Simulation summary

- pyrite-type SnN2: WC computed direct band gap 1.344 eV
- AgLi2LaP2 (P-3m1), -1.5% uniaxial strain along [0001]: GW (G₀W₀@r2SCAN) computed band gap 0.7 eV
- ordered Mg0.5Zn0.5S0.25Te0.75 (Pmm2, no. 25), fixed Mg2Cd2STe3 cell: HSE06 hybrid DFT average nearest-neighbour interatomic distance 2.631 Å, mean distance d_avg of the 4 nearest atoms from the Zn site 2.699 Å
- rhombohedral Al4C3, biaxial ε∥ = +2%, (10-10) plane: r2SCAN meta-GGA computed band gap 1.4 eV [observed: unstrained Al4C3 (R-3m): band gap 3.0 eV (approximate value)]
- BaScSiF (P4/nmm, no. 129), biaxial ε∥ = -0.75%, (100) plane: MACE-MPA-0 (machine-learned potential) lowest ω_opt(Γ) (< 0 if imaginary) 60.33 cm⁻¹
- Heusler Co2FeSi: WC net magnetic moment μ 1.3 Bohr magnetons per atom [observed: saturation moment per atom 1.49 μB (at 4.2 or 5 K)]
- RhZn2Ga (P63/mmc): HSE06 hybrid DFT computed band gap 0.0 eV
- VCr3S6 (R-3, no. 148): PBEsol+DMFT (remark: not the ground state) computed band gap 0.4 eV
- wurtz-stannite Ag2ZnSiS4, biaxial ε∥ = -2%, (001) plane: DFT-LDA computed band gap 1.2 eV [observed: unstrained Ag2ZnSiS4 (Pc): optical gap 3.28 eV (at an unstated temperature, by diffuse reflectance spectroscopy)]
- Pb3CdTe4 (Pmmm, no. 47), biaxial ε∥ = -2%, (001) plane: GFN1-xTB (tight binding) lowest ω_opt(Γ) (< 0 if imaginary) 15.78 cm⁻¹
- SrYAgSe3 (Cmcm, no. 63): r2SCAN meta-GGA ρ_calc 5.595 g/cm^3, average nearest-neighbour interatomic distance 2.743 Å, lattice parameter along the a axis 4.182 Å, b 13.82 Å, cell length c 10.71 Å, mean distance d_avg of the 6 nearest atoms from the Y site 2.923 Å
- Pd2Fe7 (P-31m, no. 162): DFT (PBEsol) (remark: doubtful: the cells may be in different spin or electronic states, so their differences needn't come from the stated change) V/N 12 Å³ per atom
- CuAlSn2O6 (R3): SevenNet-0 (machine-learned potential) K0 145 GPa
- In2AlNAs2 (I-4m2, no. 119): PET-OMAD-S (machine-learned potential) (remark: without LO-TO splitting) highest phonon wavenumber at q = 0 (without LO–TO splitting) 420 cm⁻¹
- AlYZn4 (P6/mmm, no. 191): MACE-MPA-0 (machine-learned potential) lowest ω_opt(Γ) (< 0 if imaginary) 74.82 cm⁻¹
- ordered GaP0.75As0.25 (P3m1, no. 156), biaxial ε∥ = +0.5%, (11-20) plane: PBEsol+D3(BJ) V/N 21 Å³ per atom